Computed values

r2SCAN+rVV10 predicts that triclinic C$_{10}$H$_{8}$FeN$_{4}$O$_{2}$ (space group P$\bar{1}$, #2) has a m* of holes at 10° from the a-axis of 19 m_e.
r²SCAN gives rhombohedral Hf$_{2}$AlN (space group R$\bar{3}$m, #166) an electronic density of states at the Fermi level N(E$_{F}$) of 0.33 per eV per atom.
r²SCAN gives YCo2P2 (space group P4/nmm) an orbital-resolved DOS at E$_{F}$ for Y 4d (eV⁻¹ per Y atom) of 0.43, an orbital-resolved DOS at E$_{F}$ for Co 3d (eV⁻¹ per Co atom) of 0.58 and an orbital-resolved DOS at E$_{F}$ for P 3p (eV⁻¹ per P atom) of 0.20.
r2SCAN+rVV10 predicts that monoclinic LiPuBr$_{3}$ (space group P2$_{1}$/m, #11) has an atomic volume of 29 Å3/atom.
r2SCAN+U+rVV10 shifted to the HSE06 gap gives hexagonal FrVI$_{3}$ (space group P6$_{3}$/mmc, #194) an ordinary refractive index at 589 nm of 2.03 and a real part of the refractive index for E ∥ c at 589 nm of 2.06.
r²SCAN gives tetragonal Ca$_{2}$RhPt$_{3}$Al$_{4}$ (space group P$\bar{4}$m2, #115) a volume-specific absorption cross-section σ$_{abs}$/V of a small sphere in H₂O (400–700 nm) of 24 μm²/μm³ and a volume-specific absorption cross-section σ$_{abs}$/V of a small sphere in H₂O (700–1350 nm) of 4.6 μm²/μm³.
r2SCAN+rVV10 gives Ba2Ca2SbAsO (space group I4mm) an electric field gradient (EFG) V$_{zz}$ at calcium nuclei of -4.21 ×10²¹ V/m², an EFG asymmetry (Ca) of 0.04, a magnitude of the Ca quadrupole coupling constant of 4.15 MHz, a highest NQR transition frequency for Ca of 0.890 MHz, an electric field gradient (EFG) V$_{zz}$ at antimony nuclei of 2.56 ×10²¹ V/m² and an EFG asymmetry (Sb) of 0.00.
r²SCAN predicts that Th3Co3Sb4 (space group I-43d) has a magnetization M of 0.3 μ_B/atom.
HSE06 gives monoclinic Ag$_{3}$OF (space group P2$_{1}$/c, #14) a computed smallest direct band-gap energy E$_{g}$,dir of 1.12 eV and a computed electronic band gap E$_{g}$ with SOC included of 0.94 eV.
r²SCAN predicts that tetragonal Ca$_{2}$NiPt$_{4}$Sb$_{3}$ (space group P$\bar{4}$m2, #115) has a formation enthalpy of -0.7 eV atom⁻¹.
r2SCAN+rVV10 predicts that LiNpSbS4 (space group Imma) has a Np 6d electron count per atom (filled states) of 2.3, a Np 5f electron count per atom (filled states) of 3.9, a mean energy of the filled neptunium 5f states measured from the valence band edge of -1.41 eV, a Sb 5s electron count per atom (filled states) of 1.9, a mean energy of the filled antimony 5s states measured from the valence band edge of -8.06 eV and a Sb 5p electron count per atom (filled states) of 2.2.
r2SCAN+rVV10 predicts that Rb2Na2ZrTe4 (space group C222) has an average Bader volume of Rb of 34.1 Å3, an average Bader volume of Na of 10.4 Å3, an average Bader volume of Zr of 18.2 Å3 and an average Bader volume of Te of 63.3 Å3.
HSE06 gives rhombohedral K$_{5}$H$_{4}$Br (space group R$\bar{3}$m, #166) a computed smallest direct band-gap energy E$_{g}$,dir of 4.67 eV and a computed electronic band gap E$_{g}$ with SOC included of 4.63 eV.
r²SCAN predicts that the 121Sb Mössbauer parameters of triclinic Lu$_{3}$SbO$_{7}$ (space group P$\bar{1}$, #2) has a ⟨δ⟩ relative to InSb of 8.11 mm/s.
r²SCAN gives tetragonal CaNiPtGe$_{2}$ (space group I$\bar{4}$m2, #119) an imaginary part of the interband dielectric function at 3 eV of 11 and an imaginary part of the interband dielectric function at 5 eV of 7.0.
r²SCAN predicts that hexagonal Hf$_{5}$CuSn$_{3}$ (space group P6$_{3}$/mcm, #193) has a volume-specific absorption cross-section σ$_{abs}$/V of a small sphere in H₂O (400–700 nm) of 14 μm²/μm³ and a volume-specific absorption cross-section σ$_{abs}$/V of a small sphere in H₂O (700–1350 nm) of 6.2 μm²/μm³.
r2SCAN+rVV10 predicts that BiNi2Te3 (space group R-3m) has a Te 5s electron count per atom (filled states) of 1.9, a centroid of the occupied Te 5s PDOS (E$_{F}$ = 0) of -11.84 eV, a Te 5p electron count per atom (filled states) of 4.2 and a centroid of the occupied Te 5p PDOS (E$_{F}$ = 0) of -3.62 eV.
r2SCAN+rVV10 gives C3H9Cl2CuNO2 (space group P21/c) a convex hull distance ΔE$_{hull}$ of 152 meV/atom, a crystal binding energy relative to isolated atoms of 3.95 eV atom⁻¹ and a volumetric mass density of 1.99 g/cm³.
r²SCAN predicts that monoclinic InHfF$_{5}$ (space group P2$_{1}$/c, #14) has a hole eff. mass (b direction) of 2.8 m_e, a hole effective mass at 4° from the c axis of 3.8 m_e and a hole effective mass m$_{h}$* at 4° from the (100) normal of 24 m_e.
r2SCAN+rVV10 gives orthorhombic Cs$_{2}$Zn$_{3}$GeAs$_{4}$ (space group C222, #21) an opaque-surface solar absorptance α$_{sol}$ of 70 %, a VLT (10 nm film) of 54 %, a spectral extent of optical hyperbolicity of 0.00 eV and an average interband ε₂ between 800 and 2500 nm of 0.93.
r²SCAN predicts that Co3Pt2 (space group Fdd2) has a volume scaling exponent of the magnetic moment of 0.36 and a bulk modulus under hydrostatic loading of 217 GPa.
HSE06 predicts that monoclinic Ba$_{2}$CaAl$_{2}$P$_{4}$ (space group C2/m, #12) has a computed smallest direct band-gap energy E$_{g}$,dir of 1.08 eV and a computed electronic band gap E$_{g}$ with SOC included of 1.00 eV.
r2SCAN+U+rVV10 predicts that triclinic C$_{6}$H$_{12}$CuN$_{6}$O$_{10}$ (space group P$\bar{1}$, #2) has an atomic volume of 9 Å3/atom. When it is measured, the volume is 9.22 Å³/atom (120 K, diffraction).
r²SCAN predicts that tetragonal SrMg$_{2}$Ga$_{2}$ (space group I4/mmm, #139) has a rigidity modulus of 31.3 GPa, an elastic modulus (E) of 76.2 GPa, a ν of 0.22, a volumetric mass density of 3.81 g/cm³, a bulk modulus under hydrostatic loading of 44.7 GPa and a universal anisotropy of 0.16.
r2SCAN+U+rVV10 predicts that hexagonal NH$_{4}$Ti(C$_{2}$O$_{4}$)$_{2}$·2H$_{2}$O (space group P6$_{4}$22, #181) has a convex hull distance ΔE$_{hull}$ of 64 meV/atom and a volumetric mass density of 1.86 g/cm³.
r²SCAN gives tetragonal Ti$_{6}$ZnGa (space group P4/mmm, #123) a formation enthalpy of -0.2 eV atom⁻¹.
r2SCAN+rVV10 gives monoclinic Ba$_{6}$RhAs$_{2}$I$_{3}$ (space group C2/m, #12) a convex hull distance ΔE$_{hull}$ of 0.0 meV/atom, a crystal binding energy relative to isolated atoms of 3.97 eV atom⁻¹, a volumetric mass density of 5.08 g/cm³ and a SOC-corrected formation energy of -1.491 eV atom⁻¹.
r²SCAN gives tetragonal Mg$_{5}$AgGa$_{4}$ (space group P4/mmm, #123) an imaginary part of the interband dielectric function at 3 eV of 11 and an imaginary part of the interband dielectric function at 5 eV of 1.6.
r²SCAN predicts that trigonal Ac$_{2}$SeSF$_{2}$ (space group P$\bar{3}$m1, #164) has an Ac 6d electron count per atom (filled states) of 1.3, a mean energy of the filled actinium 6d states measured from the valence band edge of -3.28 eV, an Ac 5f electron count per atom (filled states) of 0.4, a mean energy of the filled actinium 5f states measured from the valence band edge of -3.03 eV, a Se 4p electron count per atom (filled states) of 4.6 and a mean energy of the filled selenium 4p states measured from the valence band edge of -0.94 eV.
r²SCAN gives orthorhombic Sc$_{2}$CoNiAl (space group Imm2, #44) a L* value of 80, a CIELAB red-green coordinate a* of -2, a b* (CIELAB color) of 4 and a chroma C* of 5.
r2SCAN+rVV10 gives trigonal BaTaSbS$_{6}$ (space group P312, #149) an atomic volume of 27 Å3/atom.
HSE06 gives monoclinic Y$_{4}$SbAs$_{2}$P (space group P2/m, #10) a computed electronic band gap E$_{g}$ with SOC included of 0.00 eV.